We ran PBEsol on CsLuC2O6 [C2/c] (at 10 GPa) and found that its density ρ is 5.899 g/cc, its nearest-neighbor distance averaged over all atoms is 1.522 angstrom, its shortest O–neighbor distance in the first coordination shell is 1.267 angstrom, its longest O bond length in the first coordination shell is 1.307 angstrom and its ΔV/V<sub>0</sub> is -20.11 %.
When C [Fd-3m, No. 227] is calculated with r2SCAN, the density ρ is 3.546 g/cc, the nearest-neighbor distance averaged over all atoms is 1.540 angstrom, the unit-cell edge length a is 3.557 angstrom and the average C-site bond length (4 nearest neighbors) is 1.540 angstrom. Experiment gives it a density of 3.52 g/cm³ (diamond, 300 K) and a = 3.567 Å (diamond, 298 K, natural specimen, X-ray diffraction).
When Sn<sub>2</sub>W<sub>2</sub>SeTe<sub>7</sub> [P3m1, No. 156] is calculated with rev-vdW-DF2, the density ρ is 8.123 g/cc, the nearest-neighbor distance averaged over all atoms is 2.930 angstrom, the unit-cell edge length a is 3.516 angstrom, the c lattice constant is 30.12 angstrom and the average Sn-site bond length (6 nearest neighbors) is 3.181 angstrom.
When tetragonal LaOCl is calculated with PBE, the density ρ is 5.307 g/cc, the nearest-neighbor distance averaged over all atoms is 2.661 angstrom, the unit-cell edge length a is 4.129 angstrom, the c lattice constant is 6.985 angstrom and the average La-site bond length (4 nearest neighbors) is 2.394 angstrom. As measured, LaOCl (P4/nmm) has a density of 5.41 g/cm³ (PbFCl type, X-ray density from lattice constants, X-ray diffraction) and a = 4.119, c = 6.883 Å (298 K).
We ran PBE on MgGaAlSe<sub>4</sub> [R3m, No. 160] and found that its density ρ is 4.199 g/cc, its nearest-neighbor distance averaged over all atoms is 2.502 angstrom, its unit-cell edge length a is 3.936 angstrom, its c lattice constant is 38.63 angstrom and its mean distance between the Se site and its first-shell neighbors is 2.646 angstrom.
When YAl3N4 [Pm] is calculated with PBE, the density ρ is 3.794 g/cc, the nearest-neighbor distance averaged over all atoms is 1.928 angstrom, the unit-cell edge length a is 5.191 angstrom, the lattice parameter b is 3.283 angstrom, the c lattice constant is 5.802 angstrom and the angle β between the conventional lattice vectors a and c is 90.89 °.
We ran PBEsol on TiHfPb<sub>2</sub>O<sub>6</sub> [R3m, No. 160] and found that its density ρ is 9.286 g/cc, its nearest-neighbor distance averaged over all atoms is 2.057 angstrom, its unit-cell edge length a is 5.689 angstrom, its c lattice constant is 14.11 angstrom and its minimum distance from Pb to any other atom is 2.465 angstrom.
We ran r²SCAN+rVV10 on Re<sub>2</sub>Pt<sub>2</sub>SeTe<sub>7</sub> [P3m1, No. 156] and found that its density ρ is 9.486 g/cc, its nearest-neighbor distance averaged over all atoms is 2.673 angstrom, its unit-cell edge length a is 3.689 angstrom, its c lattice constant is 25.77 angstrom and its average Pt-site bond length (6 nearest neighbors) is 2.698 angstrom.
When BiCl<sub>3</sub> [Pm-3m, No. 221] (biaxially strained by -1% in the (001) plane) is calculated with PBEsol, the density ρ is 3.443 g/cc, the nearest-neighbor distance averaged over all atoms is 2.666 angstrom, the shortest Cl–neighbor distance in the first coordination shell is 2.659 angstrom, the longest Cl bond length in the first coordination shell is 2.689 angstrom and the relative change in the (001) interplanar spacing is 0.138 %. In the lab, unstrained BiCl3 (phase not stated) shows a density of 4.75 g/cm³ (298 K).
When IrTiBr<sub>6</sub> [C2/c, No. 15] is calculated with PBE+D3(BJ), the density ρ is 5.644 g/cc, the nearest-neighbor distance averaged over all atoms is 2.503 angstrom, the unit-cell edge length a is 12.46 angstrom, the lattice parameter b is 10.90 angstrom, the c lattice constant is 6.329 angstrom and the angle β between the conventional lattice vectors a and c is 99.75 °.
We ran PBE on GaAlSc<sub>2</sub>Sb<sub>4</sub> [P4/mmm, No. 123] and found that its density ρ is 5.491 g/cc, its nearest-neighbor distance averaged over all atoms is 2.905 angstrom, its unit-cell edge length a is 4.106 angstrom, its c lattice constant is 12.09 angstrom and its average Sb-site bond length (6 nearest neighbors) is 2.944 angstrom.
We ran PBEsol on γ′-Ni3Al [Pm-3m] and found that its density ρ is 7.733 g/cc, its nearest-neighbor distance averaged over all atoms is 2.489 angstrom, its unit-cell edge length a is 3.520 angstrom and its average Ni-site bond length (12 nearest neighbors) is 2.489 angstrom. Measurements on it find a density of 7.5 g/cm³ and a = 3.57 Å (property table).
When GaInSb2 [C2/m] is calculated with PBE, the density ρ is 6.798 g/cc, the nearest-neighbor distance averaged over all atoms is 2.949 angstrom, the unit-cell edge length a is 7.956 angstrom, the lattice parameter b is 3.295 angstrom, the c lattice constant is 8.031 angstrom and the angle β between the conventional lattice vectors a and c is 96.57 °.
We ran PBEsol on Co<sub>4</sub>VTa [F-43m, No. 216] and found that its density ρ is 11.15 g/cc, its nearest-neighbor distance averaged over all atoms is 2.436 angstrom, its unit-cell edge length a is 6.531 angstrom and its average V-site bond length (16 nearest neighbors) is 2.737 angstrom.
When AgCu2Au [P3m1] is calculated with PBEsol, the density ρ is 12.47 g/cc, the nearest-neighbor distance averaged over all atoms is 2.585 angstrom, the unit-cell edge length a is 2.766 angstrom, the c lattice constant is 8.681 angstrom and the average Au-site bond length (12 nearest neighbors) is 2.789 angstrom.
We ran PBEsol on Al<sub>3</sub>Cu<sub>2</sub>Ni [Fmm2, No. 42] and found that its density ρ is 5.272 g/cc, its nearest-neighbor distance averaged over all atoms is 2.418 angstrom, its unit-cell edge length a is 4.791 angstrom, its lattice parameter b is 8.734 angstrom, its c lattice constant is 8.030 angstrom and its average Ni-site bond length (13 nearest neighbors) is 2.834 angstrom.
We ran PBE on Ge<sub>3</sub>ZrO<sub>8</sub> [Amm2, No. 38] and found that its density ρ is 5.321 g/cc, its nearest-neighbor distance averaged over all atoms is 1.876 angstrom, its unit-cell edge length a is 3.723 angstrom, its lattice parameter b is 6.111 angstrom and its average Ge-site bond length (4 nearest neighbors) is 1.891 angstrom.
We ran PBEsol on CdIrLi<sub>2</sub> [F-43m, No. 216] (remark: doubtful) and found that its density ρ is 8.762 g/cc.
When t-Se is calculated with r²SCAN+D3(BJ), the density ρ is 4.856 g/cc, the nearest-neighbor distance averaged over all atoms is 2.384 angstrom, the unit-cell edge length a is 4.316 angstrom, the c lattice constant is 5.022 angstrom and the minimum distance from Se to any other atom is 2.384 angstrom. Measurements on Se (P3121) find a density of 4.809 g/cm³ (299 K) and a = 4.36, c = 4.95 Å (298 K, crystalline).
When In<sub>2</sub>AgLiSe<sub>4</sub> [I-4, No. 82] is calculated with PBEsol, the density ρ is 5.171 g/cc, the nearest-neighbor distance averaged over all atoms is 2.556 angstrom, the unit-cell edge length a is 6.011 angstrom, the c lattice constant is 11.74 angstrom and the average Se-site bond length (4 nearest neighbors) is 2.583 angstrom.
When VWSi<sub>4</sub> [I4<sub>1</sub>/amd, No. 141] is calculated with r2SCAN, the density ρ is 7.365 g/cc, the nearest-neighbor distance averaged over all atoms is 2.572 angstrom, the unit-cell edge length a is 4.487 angstrom, the c lattice constant is 15.55 angstrom and the average V-site bond length (10 nearest neighbors) is 2.584 angstrom.
When PtNb<sub>2</sub>S<sub>2</sub>Se<sub>4</sub> [P3m1, No. 156] is calculated with rev-vdW-DF2, the density ρ is 6.721 g/cc, the nearest-neighbor distance averaged over all atoms is 2.529 angstrom, the unit-cell edge length a is 3.514 angstrom, the c lattice constant is 17.58 angstrom and the average Nb-site bond length (6 nearest neighbors) is 2.591 angstrom.
We ran PBE on TiSnCa<sub>2</sub>O<sub>6</sub> [Pmm2, No. 25] and found that its density ρ is 4.351 g/cc, its nearest-neighbor distance averaged over all atoms is 2.021 angstrom, its unit-cell edge length a is 3.942 angstrom, its lattice parameter b is 7.843 angstrom, its c lattice constant is 4.231 angstrom and its average Ca-site bond length (12 nearest neighbors) is 2.854 angstrom.
When Co<sub>3</sub>V<sub>13</sub> [P4/mmm, No. 123] is calculated with PBEsol, the density ρ is 7.125 g/cc, the nearest-neighbor distance averaged over all atoms is 2.507 angstrom, the unit-cell edge length a is 5.783 angstrom, the c lattice constant is 5.847 angstrom and the average Co-site bond length (8 nearest neighbors) is 2.509 angstrom.
We ran PBEsol on ZrWHf2N4 [P-3m1] and found that its density ρ is 12.58 g/cc, its nearest-neighbor distance averaged over all atoms is 2.240 angstrom, its unit-cell edge length a is 3.021 angstrom, its c lattice constant is 11.49 angstrom and its average Hf-site bond length (6 nearest neighbors) is 2.258 angstrom.
When rock-salt ScAs [Fm-3m, No. 225] is calculated with PBE, the density ρ is 4.831 g/cc, the nearest-neighbor distance averaged over all atoms is 2.741 angstrom, the unit-cell edge length a is 5.483 angstrom and the average As-site bond length (6 nearest neighbors) is 2.741 angstrom. Experiment gives it a = 5.49 Å (rock-salt).
We ran LDA on CoNiAl4 [R-3m] and found that its density ρ is 4.324 g/cc, its nearest-neighbor distance averaged over all atoms is 2.403 angstrom, its unit-cell edge length a is 3.936 angstrom, its c lattice constant is 19.37 angstrom and its mean distance between the Al site and its first-shell neighbors is 2.568 angstrom.
We ran PBEsol on TlGaSb2 [P4/mmm] and found that its density ρ is 8.335 g/cc, its nearest-neighbor distance averaged over all atoms is 3.213 angstrom, its unit-cell edge length a is 4.544 angstrom, its c lattice constant is 4.995 angstrom and its average Sb-site bond length (12 nearest neighbors) is 3.322 angstrom.
When ordered AlSe<sub>0.5</sub>S<sub>0.5</sub> [P2<sub>1</sub>/m, No. 11] is calculated with PBE+D3(BJ), the density ρ is 2.965 g/cc, the nearest-neighbor distance averaged over all atoms is 2.394 angstrom, the unit-cell edge length a is 5.193 angstrom, the lattice parameter b is 3.665 angstrom, the c lattice constant is 9.941 angstrom and the angle β between the conventional lattice vectors a and c is 102.4 °.
We ran PBEsol on AlSbP<sub>2</sub>Cl<sub>2</sub> [P2/m, No. 10] and found that its density ρ is 3.548 g/cc, its nearest-neighbor distance averaged over all atoms is 2.374 angstrom, its unit-cell edge length a is 4.868 angstrom, its lattice parameter b is 3.916 angstrom, its c lattice constant is 7.062 angstrom and its angle β between the conventional lattice vectors a and c is 101.8 °.
We ran PBEsol on Sn<sub>2</sub>PbBaO<sub>6</sub> [Pm, No. 6] and found that its density ρ is 8.059 g/cc, its nearest-neighbor distance averaged over all atoms is 2.166 angstrom, its unit-cell edge length a is 4.119 angstrom, its lattice parameter b is 5.816 angstrom, its c lattice constant is 5.832 angstrom and its angle β between the conventional lattice vectors a and c is 90.28 °.
When face-centered cubic Au is calculated with PBE, the density ρ is 18.00 g/cc, the unit-cell edge length a is 4.173 angstrom and the average Au-site bond length (12 nearest neighbors) is 2.951 angstrom. In experiments on it, the density is 19.3 g/cm³ (pure) and a = 4.08 Å (fcc).